[SevenNet-l3i5 (machine-learned potential)] C2MoReS2 (space group P2/m, #10): V/N = 14.5 Å³ per atom
[r2SCAN+SOC] ThRh2 (space group P63/mmc), at 6 GPa: V/N = 18.2 Å³ per atom [measured: ThRh2 (P63/mmc) at ambient pressure: volume 18.09 Å³/atom (diffraction)]
[LDA] Zn5Ge3O8 (space group Cm): V/N = 12.1 Å³ per atom
[PET-MAD-S 1.6 (machine-learned potential)] Al4C2Ge (space group R3m, #160): V/N = 14.0 Å³ per atom
[PBEsol] Al2InN4Y (space group I-4m2, #119): V/N = 11.1 Å³ per atom
[PBE] AlHf2LiO6 (space group Pmm2, #25): V/N = 12.9 Å³ per atom
[r²SCAN] CInNbTi (space group P63mc, #186): V/N = 15.3 Å³ per atom
[SevenNet-0 (machine-learned potential)] AlGaInN3 (space group Cm, #8), uniaxial strain ∥ [100]: +3%: V/N = 12.9 Å³ per atom
[GFN1-xTB (tight binding)] C3N3NbTi5 (space group P3m1, #156): V/N = 9.0 Å³ per atom
[PET-OMat-S (machine-learned potential)] TiZn2 (space group I4/mmm): V/N = 15.2 Å³ per atom [measured: TiZn2 (P63/mmc): volume 15.19 Å³/atom (diffraction)]
[WC] AgGa (space group Pm-3m, #221): V/N = 17.0 Å³ per atom [measured: volume 15.94 Å³/atom (diffraction)]
[PET-OMat-S (machine-learned potential)] Ni6GeSi (space group P4/mmm), -2% uniaxial strain along [001]: V/N = 11.0 Å³ per atom
[PBEsol] CuIn2LiSe4 (space group I-4, #82): V/N = 24.9 Å³ per atom
[r²SCAN] L12 Co3Pt: V/N = 12.2 Å³ per atom
[PET-OMat-S (machine-learned potential)] N7Ti4V2Zr (space group R3m, #160), +2% equibiaxial strain in (0001): V/N = 9.9 Å³ per atom
[PBE] AgLi3O3 (space group P42/mnm, #136): V/N = 10.9 Å³ per atom
[PW91] CoCu (space group P-6m2): V/N = 11.5 Å³ per atom
[MACE-MPA-0 (machine-learned potential)] calcite-type VBO3 (space group R-3c), +0.5% biaxial strain in the (0001) plane: V/N = 9.4 Å³ per atom [measured: unstrained VBO3 (R-3c): volume 8.64 Å³/atom (diffraction)]
[PET-OMat-S (machine-learned potential)] Cu3Se2Te (space group P3m1, #156), +2% equibiaxial strain in (0001): V/N = 22.0 Å³ per atom
[PET-OMat-S (machine-learned potential)] In2Ga3As2Sb3 (space group Cm): V/N = 29.8 Å³ per atom
[PBEsol] HfO6Pb2Sn (space group P4/m, #83), -1.5% equibiaxial strain in (001): V/N = 13.3 Å³ per atom
[r2SCAN+D3(BJ)] Sb2O3 (space group Fd-3m), +1% biaxial strain in the (001) plane: V/N = 17.1 Å³ per atom [measured: unstrained Sb2O3 (Fd-3m): volume 17.17 Å³/atom (diffraction)]
[PBE] HfN2Zr (space group P-6m2, #187), -3.6% equibiaxial strain in (0001): V/N = 11.3 Å³ per atom
[PBEsol] NbTaW2 (space group P2/m, #10), uniaxial strain ∥ [100]: -2%: V/N = 16.4 Å³ per atom
[RPBE] CuPF4 (space group Cmmm), at 12 GPa: V/N = 12.1 Å³ per atom
[LDA] HfPtSi2 (space group Pmc21, #26), -3.6% equibiaxial strain in (010) (remark: doubtful: it relaxed to a cell whose proportions differ from the given one's by over 8%): V/N = 15.1 Å³ per atom
[PET-OMat-S (machine-learned potential)] CaHfNi4Si4 (space group C2/m), -1% uniaxial strain along [100]: V/N = 14.3 Å³ per atom
[PET-OMat-S (machine-learned potential)] Co3Fe2Ni3 (space group Fmmm, #69), uniaxial strain ∥ [010]: -1.5%: V/N = 11.0 Å³ per atom
[LDA] C2GeSnV2 (space group P3m1, #156): V/N = 14.6 Å³ per atom
[PBE] HfO6Sr2Ti (space group I4/m, #87), +0.75% equibiaxial strain in (001): V/N = 13.2 Å³ per atom
[GFN1-xTB (tight binding)] AlAsIn2P2 (space group P3m1, #156): V/N = 24.8 Å³ per atom
[rev-vdW-DF2] FScSe3Zn2 (space group P-6m2, #187): V/N = 17.9 Å³ per atom